Compound  Space group  Case  experiment  Functional  Volume per atom [Å³/atom]
Ba3SrO4  Cmmm  -  -  DFT-PBEsol  19.7
B1 Ba1 Cd1 F1 O3  P-6, #174  -  -  DFT-PBEsol  14.7
S1 Sn3 Te5  P3m1, #156  -  -  rVV10  30.9
Ba1 Ge1 O3  R-3, #148  -  -  DFT-r2SCAN  14.1
CsKPbF6  P3m1  -  -  vdW-DF3-opt2  17.9
Li2ZnSiS4  I-4  -  -  optB88-vdW  19.5
Al1 As2 B1  R3m, #160  under biaxial strain of -2% in the (0001) plane  -  PET-MAD-S 1.6+D3(BJ) (machine-learned potential)  17.4
Ag1 Ba1 P1  Cmcm, #63  -  Ag1 Ba1 P1 (P63/mmc): volume 25.76 Å³/atom (diffraction)  DFT-HSE06  26.2
Y2O2Te  I4/mmm  -0.8% biaxial strain in the (110) plane  -  PET-OMAD-S (machine-learned potential)  18.1
Cu  R-3m, #166  -  Cu (Fm-3m): volume 11.81 Å³/atom (diffraction)  DFT-HSE06  12.0
Ga1 Pt2 Y3  P4/mmm, #123  -  -  DFT-r2SCAN  21.8
La2CoNi5Cu4  Cmmm  -  -  PET-OMat-S (machine-learned potential)  14.8
Bi2 O2 S1  Pnnm, #58  -  -  r²SCAN+D3(BJ)+SOC  17.8
ordered Ba0.5Sr0.5O2  Cmmm, #65  under biaxial strain of -1% in the (100) plane  -  MACE-MPA-0 (machine-learned potential)  16.0
La3Au3Bi2SbH3  R3  -  -  PBEsol+D3  20.6
Ni9Cu2Ag  C2/m  -  -  EAM (force field)  11.6
Ag1 Si2 Sr1 Zn1  I-4m2, #119  -  -  SevenNet-l3i5 (machine-learned potential)  19.8
CdHgSeTe  Pm  -0.8% uniaxial strain along [001]  -  DFT-HSE06  32.1
Br1 Ca4 I1 S1 Te1  P2/m, #10  -  -  DFT-HSE06  29.2
Al1 Cu1 Rh2  Fm-3m, #225  -  -  DFT-HSE06  12.9
Mg2Y6Ga3Si  I4mm  -1.6% biaxial strain in the (001) plane  -  MACE-MPA-0 (machine-learned potential)  24.1
Zn2ZrO4  C2/m  -  -  MACE-MPA-0 (machine-learned potential)  13.6
CrW2CN2  C2  at 5 GPa  -  DFT-HSE06  9.6
Al2 As2 In1 Sb1  Pm, #6  -  -  MACE-MPA-0 (machine-learned potential)  27.0